First-principles data

Formula, Space group, Functional, Remark, Result, experiment
Hf4GaPbAs6, "I-42m, tetragonal", r2SCAN meta-GGA, -, lowest optical phonon at the zone centre (negative if imaginary) 56.09 cm⁻¹, -
Cs2VF4, "I4/mmm, tetragonal", r2SCAN+D3(BJ), -, largest spin moment on one atom 2.408 μB, -
Ti3NbC4, "R-3m, rhombohedral", r2SCAN meta-GGA, -, volume 10.4 Å³/atom, -
MgAgInSn, P3m1, PET-MAD-S 1.6 (machine-learned potential), without LO-TO splitting, highest zone-center phonon frequency 198 cm-1, -
ordered Cd0.25Hg0.25Zn0.5Te0.75Se0.25, "Cm, monoclinic", HSE06 hybrid DFT, -, density 6.146 g/cm³; mean distance to the nearest neighbour 2.618 Å; lattice constant a 16.39 Å; lattice constant b 4.415 Å; lattice constant c 7.641 Å; β of the conventional cell 117.7 °, -
Co5Al, "Amm2, orthorhombic", EAM (force field), -, volume 11.8 Å³/atom, -
B1 indium nitride, -, DFT (PBEsol), -, volume 12.6 Å³/atom, InN (P63mc): volume = 15.39 Å³/atom (diffraction)
BeCu2SnTe4, "I-42m, tetragonal", DFT (PBEsol), -, volume 26.3 Å³/atom, -